compound & symmetry & measured & theory & bulk elastic modulus [GPa] \\
\hline
CaTh$_{4}$(AsO$_{4}$)$_{6}$ & C2 & - & DFT (r2SCAN) & 119 \\
intermetallic CaZn$_{3}$Al$_{2}$ & P6/mmm & - & DFT (r2SCAN) & 70 \\
Cs$_{2}$Zr$_{3}$Nb$_{6}$Sn$_{4}$C$_{6}$ & R-3 & - & DFT (r2SCAN) & 42 \\
VS2 & R-3m & - & r²SCAN+rVV10 & 30 \\
calcium gadolinium manganese oxide (Ca$_{8}$Gd$_{15}$MnO$_{32}$) & C2/m & - & DFT (r2SCAN) & 113 \\
Sn(CO$_{3}$)$_{2}$ & P2$_{1}$/c & - & DFT (r2SCAN) & 44 \\
LiCu3HfTe4 & P-43m & - & DFT (r2SCAN) & 40 \\
potassium sodium rhodium fluoride (KNa$_{11}$Rh$_{6}$F$_{36}$) & R3 & - & DFT (r2SCAN) & 34 \\
cesium yttrium titanium oxide (Cs$_{2}$Y$_{2}$Ti$_{3}$O$_{10}$) & P2$_{1}$/c & - & r²SCAN+U+rVV10 & 79 \\
AgPSe & Pnma & - & DFT (r2SCAN) & 53 \\
tungsten molybdenum nitride (WMo$_{2}$N$_{3}$) & P4/mmm & - & DFT (r2SCAN) & 347 \\
Ba$_{3}$(BO$_{3}$)P & P6$_{3}$/mmc & - & DFT (r2SCAN) & 49 \\
AlMoO4 & C2/m & - & DFT (r2SCAN) & 257 \\
barium beryllium oxide (BaBeO$_{2}$) & Cmce & - & DFT (r2SCAN) & 107 \\
magnesium manganese nitride (MgMn$_{4}$N$_{5}$) & I4/m & - & DFT (r2SCAN) & 218 \\
triple perovskite Ba$_{3}$NiNb$_{2}$O$_{9}$ & - & - & DFT (r2SCAN) & 150 \\
silver niobium oxide (AgNb$_{2}$O$_{6}$) & Pbcn & - & DFT (r2SCAN) & 125 \\
PbCdTeO6 & C2 & - & DFT (r2SCAN) & 126 \\
BaCe(O2)3 & Pm-3 & - & DFT (r2SCAN) & 118 \\
intermetallic Lu$_{2}$Ta$_{2}$W$_{3}$Re$_{2}$ & I4/mmm & - & r²SCAN+rVV10 & 150 \\
LiGa$_{4}$As$_{3}$Se$_{2}$ & I-4m2 & - & r²SCAN+rVV10 & 58 \\
Ga2AlSe3 & P-31m & - & r²SCAN+rVV10 & 31 \\
anti-NiAs-type RhB & - & - & DFT (r2SCAN) & 295 \\
MgSeO$_{4}$·3H$_{2}$O & P2$_{1}$3 & - & DFT (r2SCAN) & 39 \\
titanium ruthenium antimonide (Ti$_{16}$Ru$_{15}$Sb) & Fm-3m & - & DFT (r2SCAN) & 221 \\
bismuth magnesium oxide (Bi$_{2}$MgO$_{6}$) & P-31m & - & r²SCAN+rVV10 & 57 \\
Nd3TaN4 & C2/c & - & DFT (r2SCAN) & 161 \\
mercury tungsten oxide (Hg$_{3}$WO$_{5}$) & P3m1 & - & DFT (r2SCAN) & 49 \\
Cs2B3C13 & Pmm2 & - & DFT (r2SCAN) & 94 \\
La2O3 & P63mc & La2O3 (P-3m1): bulk modulus 113 GPa (powder, high-pressure equation of state) & DFT (r2SCAN) & 106 \\
platinum lead antimonide (Pt$_{2}$PbSb) & Pmmn & - & DFT (PBEsol) & 124 \\
Ba$_{4}$Hf$_{3}$O$_{8}$(O$_{2}$)$_{2}$ & C2/c & - & r²SCAN+rVV10 & 126 \\